* B1 lithium bromide: r²SCAN+SOC V/N 20.5 Å^3/atom; vs measured: volume 20.81 Å³/atom (diffraction)
* Ca2Bi [I4/mmm]: GGA-PBE V/N 33.6 Å^3/atom; vs measured: volume 30.71 Å³/atom (diffraction)
* CrWN [P4/nmm, tetragonal]: PET-OMat-S (machine-learned potential) V/N 10.7 Å^3/atom
* As2Te [Cmce, orthorhombic], pressure: 6 GPa: GGA-PBEsol V/N 21.2 Å^3/atom
* Ga2NP [P3m1]: optB88-vdW V/N 16.3 Å^3/atom
* NaI [Fm-3m], -3% uniaxial strain along [111]: PBE+D3 V/N 32.6 Å^3/atom; vs measured: unstrained NaI (Fm-3m): volume 33.90 Å³/atom (diffraction)
* CdPbS2O6 [Pm, monoclinic]: GGA-PBEsol V/N 13.5 Å^3/atom
* SnWTe8 [P422]: GGA-PBEsol V/N 32.5 Å^3/atom
* SnVO4 [Cmmm, orthorhombic], pressure: 3 GPa: GGA-PBE V/N 11.2 Å^3/atom
* niobium monophosphide (NbP) [I4_1md, tetragonal], +1.5% isotropic strain within the (100) plane: GGA-PBE V/N 16.3 Å^3/atom
* In2Ga3AlP6 [Cm], at 9 GPa: LDA V/N 17.8 Å^3/atom
* PdPtSi [F-43m, cubic], -1.5% uniaxial strain parallel to [001]: PET-MAD-S 1.6 (machine-learned potential) V/N 15.2 Å^3/atom